{"compound": "1T-PtS2", "space_group": "P-3m1", "system": "Sc substituting for Pt, 1 in 9", "method": "r²SCAN+rVV10", "a-axis lattice constant [Å]": 3.547, "unit-cell edge length c [Å]": 5.329, "average distance from the impurity site to the 6 nearest atoms [Å]": 2.542}
{"compound": "tetragonal Ir2 Ta1 Ti5", "space_group": "P-4m2", "method": "r2SCAN meta-GGA", "a-axis lattice constant [Å]": 5.027, "unit-cell edge length c [Å]": 5.004}
{"compound": "BeCdZn2S4", "space_group": "Cm", "system": "Se substituting for S (site 1 of 8), 1 in 16", "method": "r2SCAN meta-GGA", "a-axis lattice constant [Å]": 25.35, "unit-cell edge length b [Å]": 3.798, "unit-cell edge length c [Å]": 6.609, "average distance from the impurity site to the 4 nearest atoms [Å]": 2.499, "volume change per atom [%]": 0.917}
{"compound": "Ta7Nb5", "space_group": "Cmmm", "system": "Mo substituting for Nb (site 3 of 3), 1 in 10", "method": "r2SCAN meta-GGA", "a-axis lattice constant [Å]": 6.607, "unit-cell edge length b [Å]": 19.75, "unit-cell edge length c [Å]": 3.298, "average distance from the impurity site to the 8 nearest atoms [Å]": 2.813, "volume change per atom [%]": -0.648}
{"compound": "trigonal Mo1 S4 Zr1", "space_group": "P-3m1", "system": "N_{S} (site 4 of 4), 1 in every 32 substituted", "method": "r²SCAN+rVV10", "a-axis lattice constant [Å]": 3.357, "unit-cell edge length c [Å]": 24.75, "average distance from the impurity site to the 3 nearest atoms [Å]": 2.028, "volume change per atom [%]": -0.526}
{"compound": "rhombohedral Al8 Mn5", "space_group": "R3m", "system": "Ge_{Al} (next to 9 Al and 3 Mn), 1 in every 16 substituted", "method": "GGA-PBEsol", "a-axis lattice constant [Å]": 12.51, "unit-cell edge length c [Å]": 7.588, "average distance from the impurity site to the 12 nearest atoms [Å]": 2.582, "volume change per atom [%]": 0.368}
{"compound": "orthorhombic K2 Li2 Se4 Ti1", "space_group": "C222", "method": "HSE06 hybrid DFT", "a-axis lattice constant [Å]": 6.105, "unit-cell edge length b [Å]": 13.32, "unit-cell edge length c [Å]": 6.085, "ρ [g/cm3]": 3.059, "mean NN distance [Å]": 2.667, "avg. distance from K to its 14 NNs [Å]": 3.776}
{"compound": "Cd6STe5", "space_group": "P3m1", "system": "Ag substituting for Cd (site 4 of 6), 1 in 18", "method": "r2SCAN meta-GGA", "a-axis lattice constant [Å]": 4.532, "unit-cell edge length c [Å]": 22.45, "average distance from the impurity site to the 4 nearest atoms [Å]": 2.762, "volume change per atom [%]": -0.759}
{"compound": "monoclinic Be2 Cs1 I5", "space_group": "C2", "system": "Br_{I} (site 1 of 3), 1 in every 20 substituted", "method": "HSE06 hybrid DFT", "a-axis lattice constant [Å]": 12.01, "unit-cell edge length b [Å]": 6.307, "unit-cell edge length c [Å]": 8.474, "average distance from the impurity site to the 2 nearest atoms [Å]": 2.232, "volume change per atom [%]": -0.813}
{"compound": "hexagonal Ca3 Ge2 In3 Ir1", "space_group": "P-62m", "method": "r2SCAN meta-GGA", "a-axis lattice constant [Å]": 7.353, "unit-cell edge length c [Å]": 4.376, "ρ [g/cm3]": 6.500, "mean NN distance [Å]": 2.899, "shortest interatomic contact [Å]": 2.825}
{"compound": "Nb1 Se4 Zr1", "system": "Sb_{Zr} in a sheet, 1 in every 6 substituted", "method": "r2SCAN meta-GGA", "a-axis lattice constant [Å]": 3.666, "unit-cell edge length b [Å]": 6.453, "out-of-plane distance between the outermost atoms [Å]": 3.314, "average distance from the impurity site to the 6 nearest atoms [Å]": 2.746, "per-atom area change ΔA/A0 [%]": 2.309}
{"compound": "cubic Nb1 Ti1 V4", "space_group": "F-43m", "system": "W_{Nb}, 1 in every 4 substituted", "method": "r2SCAN meta-GGA", "a-axis lattice constant [Å]": 7.071, "average distance from the impurity site to the 16 nearest atoms [Å]": 2.931, "volume change per atom [%]": -1.009}
{"compound": "orthorhombic Cr3 W13", "space_group": "Amm2", "system": "Hf_{W} (site 2 of 7), 1 in every 26 substituted", "method": "r2SCAN meta-GGA", "a-axis lattice constant [Å]": 6.256, "unit-cell edge length b [Å]": 8.826, "unit-cell edge length c [Å]": 8.853, "average distance from the impurity site to the 14 nearest atoms [Å]": 2.914, "volume change per atom [%]": 0.786}
{"compound": "InAuZrTe3", "system": "(010) film, about 8 Å thick (on the ordered crystal's own axes)", "method": "GGA-PBEsol", "a-axis lattice constant [Å]": 3.993, "unit-cell edge length b [Å]": 10.65, "mean NN distance [Å]": 2.844, "out-of-plane distance between the outermost atoms [Å]": 6.519}
{"compound": "tetragonal Mo5 Ta1 V4", "space_group": "P4/mmm", "method": "r2SCAN meta-GGA", "a-axis lattice constant [Å]": 3.093, "unit-cell edge length c [Å]": 15.45, "ρ [g/cm3]": 9.710, "mean NN distance [Å]": 2.665, "shortest interatomic contact [Å]": 2.652}
{"compound": "Si8CGe7", "space_group": "Pm", "system": "Ga substituting for Si (site 4 of 8), 12.5% Ga", "method": "r2SCAN meta-GGA", "a-axis lattice constant [Å]": 6.663, "unit-cell edge length b [Å]": 3.785, "unit-cell edge length c [Å]": 12.81, "average distance from the impurity site to the 4 nearest atoms [Å]": 2.450, "volume change per atom [%]": 0.699}
{"compound": "RaAgSF", "space_group": "P4/nmm", "system": "Hg substituting for Ag, 1 in 8", "method": "r2SCAN meta-GGA", "a-axis lattice constant [Å]": 4.353, "unit-cell edge length c [Å]": 9.591, "average distance from the impurity site to the 4 nearest atoms [Å]": 2.853, "volume change per atom [%]": 1.371}
{"compound": "Rb2MgCdF6", "space_group": "P4/mmm", "system": "Bi substituting for Cd, 1 in 4", "method": "r2SCAN meta-GGA", "a-axis lattice constant [Å]": 6.036, "unit-cell edge length c [Å]": 4.365, "average distance from the impurity site to the 6 nearest atoms [Å]": 2.259, "volume change per atom [%]": 4.520}
{"compound": "monoclinic Ni1 Pt2 Y3", "space_group": "P21/m", "method": "r2SCAN meta-GGA", "a-axis lattice constant [Å]": 5.547, "unit-cell edge length b [Å]": 4.350, "unit-cell edge length c [Å]": 10.79}
{"compound": "M'-YTaO4", "space_group": "P2/c", "system": "Ca substituting for Ta, 1 in 4", "method": "r2SCAN meta-GGA", "a-axis lattice constant [Å]": 5.234, "unit-cell edge length b [Å]": 5.453, "unit-cell edge length c [Å]": 5.355, "average distance from the impurity site to the 6 nearest atoms [Å]": 2.292, "volume change per atom [%]": 3.372}
{"compound": "La2Au4GaGe3", "space_group": "P-4m2", "method": "r2SCAN meta-GGA", "a-axis lattice constant [Å]": 4.440, "unit-cell edge length c [Å]": 10.62}
{"compound": "Mg2Cu3Zn", "space_group": "P63/mmc", "system": "Au substituting for Zn, 1 in 6", "method": "r2SCAN meta-GGA", "a-axis lattice constant [Å]": 5.016, "unit-cell edge length c [Å]": 8.007, "average distance from the impurity site to the 6 nearest atoms [Å]": 2.577, "volume change per atom [%]": 0.983}
{"compound": "BaV2P4O14", "space_group": "P-1", "method": "GGA-PBEsol", "a-axis lattice constant [Å]": 6.155, "unit-cell edge length b [Å]": 6.269, "unit-cell edge length c [Å]": 7.893, "experimental value": "a = 6.269, b = 7.864, c = 6.159 Å (on the paper's own axes)"}
{"compound": "Sc2GaAlN4", "space_group": "Pm", "system": "Cd substituting for Ga, 1 in 4", "method": "HSE06 hybrid DFT", "a-axis lattice constant [Å]": 4.618, "unit-cell edge length b [Å]": 3.325, "unit-cell edge length c [Å]": 6.695, "average distance from the impurity site to the 4 nearest atoms [Å]": 2.232, "volume change per atom [%]": 2.462}